## CaHgZnSi2 in No. 119
DFT-LDA results
mean atomic volume: 18.9 Å3/atom

## β-Sn in No. 141, ε_[001] = -1.2%, uniaxial
GFN1-xTB (tight binding) results
mean atomic volume: 22.0 Å3/atom
experimental value: unstrained Sn (I41/amd): volume 27.05 Å³/atom (diffraction)

## BeCu2GeS4 in No. 82
GGA-PBEsol results
mean atomic volume: 17.0 Å3/atom

## TiZrBi in No. 129
PBEsol+U results
mean atomic volume: 21.9 Å3/atom

## Ba3Sr3Ir3Al2Ga in No. 8, ε_[010] = -1.6%, uniaxial
MACE-MPA-0 (machine-learned potential) results
mean atomic volume: 35.1 Å3/atom

## CdO in No. 225, +0.8% isotropic strain within the (001) plane
GGA-PBEsol results
mean atomic volume: 13.0 Å3/atom
experimental value: unstrained CdO (Fm-3m): volume 12.95 Å³/atom (diffraction)

## InGaS3 in No. 36
HSE06+D3 results
mean atomic volume: 22.6 Å3/atom

## Ti2W5 in No. 69, -2.25% isotropic strain within the (001) plane
r²SCAN results
mean atomic volume: 15.6 Å3/atom

## KNaCdSnS4 in No. 82, 33% unlike-species pairs, I-4 ordering
GGA-PBEsol results
mean atomic volume: 26.5 Å3/atom

## Hf3Si2O10 in No. 166
PET-OMat-S (machine-learned potential) results
mean atomic volume: 9.8 Å3/atom

## C2Cl16Si6 in P-1, at 3 GPa
r²SCAN+rVV10 results
mean atomic volume: 21.0 Å3/atom

## Hf2Si3N5 in No. 139
GGA-PBEsol results
mean atomic volume: 10.2 Å3/atom